{"compound": "rhombohedral Nb2Si3C5", "space_group": "R3m, No. 160", "method": "MACE-MPA-0 (machine-learned potential)", "mean atomic volume [Å3/atom]": 11.9}
{"compound": "Nb", "method": "PW91", "mean atomic volume [Å3/atom]": 18.1, "measured": "volume 18.07 Å³/atom (diffraction)"}
{"compound": "AgCo2Sn", "space_group": "F-43m", "method": "MACE-MPA-0 (machine-learned potential)", "mean atomic volume [Å3/atom]": 15.1}
{"compound": "alpha-GeTe", "method": "DFT (LDA)", "mean atomic volume [Å3/atom]": 25.6, "measured": "GeTe (Fm-3m): volume 27.16 Å³/atom (diffraction)"}